ordered Cd₀.₆Zn₀.₄Te₀.₈Se₀.₂ in #8, at 1.5 gigapascals by DFT-PBEsol -> orientationally averaged effective hole mass (harmonic average) 0.159 m_e
C₂H₁₂B₂N₂ in #14 by SCAN -> orientationally averaged effective hole mass (harmonic average) 1.939 m_e
Na₂ScBiSe₂S₂ in #10 by DFT-r2SCAN -> orientationally averaged effective hole mass (harmonic average) 0.443 m_e, median optical transition energy E_med 4.599 eV
BP in #194 by GFN1-xTB (tight binding) -> orientationally averaged effective hole mass (harmonic average) 0.506 m_e
ordered AlTe₀.₅Se₀.₅ in #187 by PBEsol+D3(BJ) -> orientationally averaged effective hole mass (harmonic average) 0.360 m_e
KLiCrO₄ in #82, (001) in-plane biaxial strain of -1% by DFT-PBEsol (remark: doubtful) -> orientationally averaged effective hole mass (harmonic average) 5.263 m_e
MgSiO3 post-perovskite in Cmcm, -1.2% uniaxial strain along [100] by DFT-PBEsol (remark: doubtful) -> orientationally averaged effective hole mass (harmonic average) 1.159 m_e
ordered Mg₂Sn₀.₅Si₀.₅O₄ in #156 by DFT-r2SCAN -> orientationally averaged effective hole mass (harmonic average) 3.611 m_e
CS₂ in #64, at 0.5 gigapascals by PBEsol+D3 -> orientationally averaged effective hole mass (harmonic average) 1.355 m_e
Na2AgAsSeS3 in Cm by DFT-r2SCAN (remark: doubtful) -> orientationally averaged effective hole mass (harmonic average) 1.620 m_e
TlMgSbBr₆ in #163 by DFT-r2SCAN -> orientationally averaged effective hole mass (harmonic average) 1.044 m_e, energy relative to the P312 ordering -0.027 meV atom⁻¹
In3Al3P4As2 in P3m1, +2% biaxial strain in the (0001) plane by DFT-PBEsol -> orientationally averaged effective hole mass (harmonic average) 0.218 m_e, E_strained − E_unstrained 8.273 meV atom⁻¹, mean in-plane stress σ∥ (positive = tensile) 2.845 GPa
monoclinic ScOF in P21/c, +2% biaxial strain in the (001) plane by DFT-PBEsol (remark: doubtful) -> orientationally averaged effective hole mass (harmonic average) 1.544 m_e
Sr3Sc2O5Te in P4/mmm by DFT-r2SCAN -> orientationally averaged effective hole mass (harmonic average) 0.659 m_e, polycrystalline shear modulus in the Voigt-Reuss-Hill approximation 49.15 GPa, Young's modulus E in the Hill approximation 124.5 GPa, C11 177.2 GPa, C12 94.91 GPa
ordered Ba₀.₂₅Ca₀.₇₅S in #123 by DFT (LDA) (remark: doubtful) -> orientationally averaged effective hole mass (harmonic average) 0.624 m_e
Li4ZrS4 in I-42m by DFT-PBEsol -> orientationally averaged effective hole mass (harmonic average) 1.522 m_e, polycrystalline shear modulus in the Voigt-Reuss-Hill approximation 13.12 GPa, Young's modulus E in the Hill approximation 33.80 GPa, C11 59.50 GPa, C12 14.43 GPa
Al₇PSb₆ in #119 by mBEEF -> orientationally averaged effective hole mass (harmonic average) 0.236 m_e
ordered PbS₀.₅Se₀.₅, isolated sheet, both in-plane lattice constants changed by -1.6% by DFT-PBEsol (remark: doubtful) -> orientationally averaged effective hole mass (harmonic average) 0.137 m_e
chalcopyrite CuGaTe₂, +0.5% [110] uniaxial strain by GLLB-SC -> orientationally averaged effective hole mass (harmonic average) 0.160 m_e; vs measured: CuGaTe2 (I-42d): hole mass 0.65 m_e (powder, doped, 300 K, density-of-states mass from measured Seebeck and Hall data)
anatase TiO₂, shear strain of +3.38% between the [001] and [100] directions by DFT-PBEsol -> orientationally averaged effective hole mass (harmonic average) 1.431 m_e, E_strained − E_unstrained 1.891 meV atom⁻¹, σ_shear 1.592 GPa; vs measured: unstrained TiO2 (anatase, I41/amd): hole mass 0.8 m_e
Ga₃Al₃Sb₂PAs₃ in #8, +3% uniaxial deformation along [100], cell otherwise fixed by optB88-vdW -> orientationally averaged effective hole mass (harmonic average) 0.145 m_e
SiCl₃ in #148, (0001) in-plane biaxial strain of -1.6% by optB88-vdW (remark: doubtful) -> orientationally averaged effective hole mass (harmonic average) 2.109 m_e
C₄H₉PO₄Se in #7 by rVV10 -> orientationally averaged effective hole mass (harmonic average) 1.438 m_e
tetragonal SrZrO₃, at 3 gigapascals by DFT-r2SCAN -> orientationally averaged effective hole mass (harmonic average) 2.530 m_e
CaV₂O₆ in #12, -1% [010] uniaxial strain by DFT-PBEsol (remark: doubtful) -> orientationally averaged effective hole mass (harmonic average) 7.424 m_e
InAl₅P₂Sb₄ in #8 by PBEsol+D3 -> orientationally averaged effective hole mass (harmonic average) 0.169 m_e
Cs₂PbHgCl₆ in #225, -2.4% [111] uniaxial strain by TASK -> orientationally averaged effective hole mass (harmonic average) 0.498 m_e
monoclinic Y₂O₃ by DFT-PBEsol (remark: doubtful) -> orientationally averaged effective hole mass (harmonic average) 1.267 m_e
C₆H₁₂N₂S₄Sn in #15 by DFT-PBEsol (remark: doubtful) -> orientationally averaged effective hole mass (harmonic average) 4.246 m_e
Ca₄N₂HBr in #166 by LAK (remark: doubtful) -> orientationally averaged effective hole mass (harmonic average) 3.988 m_e
In₂Ga₅P₇ in #160 by DFT-r2SCAN -> orientationally averaged effective hole mass (harmonic average) 0.315 m_e
Ba2Ca2AsBiS in I4mm by rSCAN (remark: doubtful) -> orientationally averaged effective hole mass (harmonic average) 0.273 m_e